First-principles data

compound  space group  theory  average volume per atom [Å3/atom]  experimental value
Er₃CuAl₃Sn₂  P6̄2m, No. 189  r2SCAN  21  -
stannite Cu₂ZnGeTe₄  -  r2SCAN  27  -
HgGa₄As₄S  R3m, No. 160  HSE06  23  -
HoAu₄  I4/m, No. 87  r2SCAN  19  volume 18.48 Å³/atom (diffraction)
Cu15AgGa4  P4/mmm  r2SCAN  12  -
Pt₉Ga₃B₄  P6̄2c, No. 190  r2SCAN  13  volume 13.21 Å³/atom (diffraction)
V₅Si₃N  P6₃/mcm, No. 193  r2SCAN  12  -
CaNb2O4  Pmma  r2SCAN  12  CaNb2O4 (Pbcm): volume 12.55 Å³/atom (diffraction)
Mg6Ni16Ge7  Fm-3m  r2SCAN  13  -
Sr₃Cu₂Sc₂O₅S₂  I4/mmm, No. 139  r2SCAN  15  volume 15.42 Å³/atom (diffraction)
perovskite zinc metagermanate  Pnma, No. 62  r2SCAN  9  -
lorándite TlAsS₂  -  r2SCAN+rVV10  26  volume 25.73 Å³/atom (diffraction)